Computed values

Calculations on Cu<sub>2</sub>In<sub>2</sub>S<sub>3</sub>Se [No. 5] with DFT-PBEsol yield an atomic volume of 21.6 A^3/atom.

With PET-OMat-S (machine-learned potential), we obtain for Ta2VC2 [R-3m] an atomic volume of 12.0 A^3/atom.

With PET-OMAD-S (machine-learned potential), we obtain for SrBiNO<sub>2</sub> [No. 140] (at 7.5 gigapascals) an atomic volume of 13.9 A^3/atom.

Measurements on Ni3Fe (Pm-3m) find a volume of 11.14 Å³/atom (diffraction). Calculations on L12 Ni3Fe [Pm-3m] with CHGNet 0.3.0 (machine-learned potential) yield an atomic volume of 10.9 A^3/atom.

With MACE-MPA-0 (machine-learned potential), we obtain for Bi2FeInO6 [R3] an atomic volume of 14.1 A^3/atom.

With DFT-PBEsol, we obtain for SrHfRu<sub>4</sub>Si<sub>4</sub> [No. 12] (biaxially strained by -0.8% in the (010) plane) an atomic volume of 16.0 A^3/atom.

With MACE-MPA-0 (machine-learned potential), we obtain for C<sub>3</sub>Si<sub>2</sub> [No. 160] an atomic volume of 9.8 A^3/atom.

With PBE+D3(BJ), we obtain for TaMoSe2Te2 [P-6m2] an atomic volume of 22.4 A^3/atom.

Calculations on SbTaS<sub>2</sub>Se<sub>2</sub> [No. 187] with PBE+D3(BJ) yield an atomic volume of 21.8 A^3/atom.

In the lab, CO2 (Pa-3) shows a volume of 14.82 Å³/atom (150 K, diffraction). With AM05, we obtain for CO2 [P6222] an atomic volume of 8.1 A^3/atom.

In experiments on unstrained CdS (F-43m), the volume is 24.81 Å³/atom (diffraction). Calculations on zinc-blende CdS [No. 216] (biaxially strained by +2% in the (001) plane) with Stillinger-Weber (force field) yield an atomic volume of 25.5 A^3/atom.

With DFT-PBEsol, we obtain for GeSi<sub>15</sub> [No. 38] (biaxially strained by +1.5% in the (010) plane) an atomic volume of 20.7 A^3/atom.

With DFT-r2SCAN, we obtain for Nb<sub>2</sub>Ru<sub>4</sub>CuAl<sub>3</sub> [No. 38] an atomic volume of 14.3 A^3/atom.

Calculations on InAuS [No. 67] with DFT-PBE (remark: doubtful: it relaxed to a cell whose proportions differ from the given one's by over 8%) yield an atomic volume of 31.4 A^3/atom.

With PBE+U, we obtain for CsNiZn<sub>3</sub>F<sub>9</sub> [No. 188] an atomic volume of 19.1 A^3/atom.

In the lab, unstrained HgSe (F-43m) shows a volume of 28.15 Å³/atom (diffraction). Calculations on zinc-blende HgSe [F-43m] (-1.2% biaxial strain in the (111) plane) with DFT-r2SCAN yield an atomic volume of 29.2 A^3/atom.